DFT results

Q: What does r2SCAN meta-GGA give for a neutral Mn vacancy defect in orthorhombic FeGaMn (Pnma, no. 62)?
A: The total magnetic moment difference (cell with one vacancy minus perfect cell) is -3.51 μB.

Q: What does the study of a defect in HSE06 (in r2SCAN's lattice) give for a La-for-Ca substitution in Ruddlesden-Popper Ca3O7Ti2?
A: The donor level below the CBM (HSE06) is 0.06 eV and the distance of the deepest charge transition level from the closer band edge, calculated with HSE06 is 0.06 eV.

Task: estimate the r2SCAN meta-GGA result for trigonal AgF4La (P3, no. 143).
Answer: B_0 81 GPa

Task: estimate the r2SCAN meta-GGA result for cubic FeLa6Sn2 (Fm-3m, no. 225).
Answer: elongation of the Wulff shape 1, Wulff shape flatness 1, average surface energy of the equilibrium crystal shape 0.684 J/m², formation energy at a particle size of 5 nm -0.295 eV/atom and Wulff shape sphericity Ψ 0.93

Task: estimate the r2SCAN meta-GGA result for Na5Ru19P12 (P-62m).
Answer: mean atomic volume 15 Å^3/atom

Task: estimate the r2SCAN, against HSE06's band edges result for a Co-for-Ge substitution in CaGeO3 wollastonite (P-1, no. 2).
Answer: donor ionization energy 4.39 eV, defect acceptor level above the valence band edge 2.69 eV and ionization energy of the deepest defect level, measured from the nearer band edge 2.69 eV

Q: What does r2SCAN meta-GGA give for tetragonal OPbY2 (I-42d, no. 122)?
A: The mass per unit volume is 6.96 g/cm3, the formation energy ΔE_cp relative to the most competing phases is 236 meV per atom and the cohesive energy per atom is 5.30 eV/atom.

Q: What does r2SCAN meta-GGA give for ZrAsSe (P4/nmm)?
A: The heat of formation is -1.2 eV/atom.

Task: estimate the r2SCAN+rVV10 result for Sc5Sb4Se (I4/m).
Answer: B_0 75 GPa

Task: estimate the G0W0@r2SCAN result for cubic O6Sc3Y (Ia-3, no. 206).
Answer: calculated QP gap at the G0W0 level 6.26 eV

Q: What does r2SCAN meta-GGA give for cubic CuP (F-43m, no. 216)?
A: The heat of formation is 0.3 eV/atom.

Task: estimate the r2SCAN meta-GGA result for a (100)-oriented tetragonal ordered Cd0.5Zn0.5Se surface (I-42d, no. 122).
Answer: surface energy 0.5 J/m²

Task: estimate the a hydrogen-like model (on r2SCAN+rVV10's band mass) result for a F-for-O substitution in CdGeO3 ilmenite (R-3, no. 148) (remark: a hydrogen-like estimate).
Answer: distance of the deepest charge transition level from the closer band edge, calculated with HSE06 0.02 eV and dopant donor ionisation energy from the conduction-band edge calculated with HSE06 0.02 eV

Q: What does r2SCAN meta-GGA give for ScCrGe2 (Pbam)?
A: The B_0 is 97 GPa.

Q: What does r2SCAN meta-GGA give for monoclinic GeTe31Zr32 (Cm, no. 8)?
A: The mean atomic volume is 25 Å^3/atom.

Q: What does r2SCAN+rVV10 give for monoclinic NbO4Sm?
A: The conduction-band density of states effective mass is 2.23 m0, the valence-band DOS effective mass is 2.51 m0, the minimum CB to CB+1 separation ΔE_min around the CBM is 0.08 eV, the electron effective mass in the lightest direction is 0.98 m0, the largest principal value of the conduction-band effective mass tensor is 2.11 m0 and the splitting between the spin-up and spin-down conduction band minima is 0.00 eV.

Task: estimate the r2SCAN meta-GGA result for the (101) surface of Sr5Au2O8 (I4/mmm) (remark: may be polar).
Answer: surface energy 1.3 J/m²

Task: estimate the the RPA on formation and cohesion (on r2SCAN's orbitals) result for D022 Al3V.
Answer: ΔE_f^RPA -0.31 eV/atom
Experiment gives it a formation enthalpy of -111 kJ/mol, or -0.288 eV per atom (at 298 K, by calorimetry).

Q: What does r2SCAN meta-GGA give for orthorhombic AgBaSr2 (Pnma, no. 62)?
A: The mass per unit volume is 3.83 g/cm3, the formation energy ΔE_cp relative to the most competing phases is 18 meV per atom, the cohesive energy per atom is 2.26 eV/atom and the N(E_F) is 0.75 per eV per atom.

Task: estimate the r2SCAN meta-GGA result for a (100)-oriented tetragonal Ag4Cd8Pb surface (I4/mmm, no. 139).
Answer: DFT-r2SCAN adsorption energy of atomic hydrogen 0.234 eV, ΔE_CO* (r2SCAN) -0.09 eV and r2SCAN adsorption energy of H relative to that of CO 0.32 eV

Q: What does r2SCAN meta-GGA give for Ca4OF6 (P42/nmc)?
A: The modulus of rigidity is 40 GPa and the E is 105 GPa.

Task: estimate the DFT (PBEsol) result for a (150)-oriented orthorhombic Ge2Sc surface (Cmcm, no. 63).
Answer: electron work function 4.2 eV

Task: estimate the the study of a defect (r2SCAN, against HSE06's band edges) result for interstitial Li in Lu3AlO6 (R-3).
Answer: defect formation energy for a midgap Fermi level, minimized over the allowed atomic chemical potentials 0.09 eV and ΔE_f of the interstitial (E_F at mid-gap, μ of the pure element) -0.58 eV

Task: estimate the r2SCAN meta-GGA result for a (010)-oriented orthorhombic Ni2Sc7Te2 surface (Imm2, no. 44).
Answer: electron work function 3.8 eV

Q: What does DFT (PBEsol) give for cubic Ru3Ta (Pm-3m, no. 221)?
A: The modulus of rigidity is 146 GPa and the E is 378 GPa.

Task: estimate the OFR2 result for cubic GePtV6 (Pm-3, no. 200).
Answer: magnetic moment per atom 0.0 μB per atom

Q: What does r2SCAN meta-GGA give for cubic N3Sc3Zr (I-43m, no. 217)?
A: The mean atomic volume is 13 Å^3/atom.

Task: estimate the r2SCAN+U result for trigonal Ba3Fe3NbO14Si2 (P321, no. 150).
Answer: ΔE for the lowest-energy site swap of two unlike atoms 0.67 eV

Q: What does r2SCAN meta-GGA give for cubic perovskite BaFeO3?
A: The modulus of rigidity is 99 GPa and the E is 246 GPa.

Task: estimate the BEEF-vdW result for Gd3In5O12 (Ia-3d) (remark: the magnetic order is undecided).
Answer: largest site-resolved magnetic moment 6.87 μB and spontaneous magnetization 0.84 T

Task: estimate the r2SCAN meta-GGA result for orthorhombic KO2 (Immm, no. 71).
Answer: mass per unit volume 2.34 g/cm3, formation energy ΔE_cp relative to the most competing phases -63 meV per atom and cohesive energy per atom 3.12 eV/atom
Experiment gives KO2 (I4/mmm) a density of 2.14 g/cm³.

Task: estimate the r2SCAN meta-GGA result for a (103)-oriented orthorhombic CuNiO4Pd surface (Imma, no. 74).
Answer: surface energy 1.3 J/m²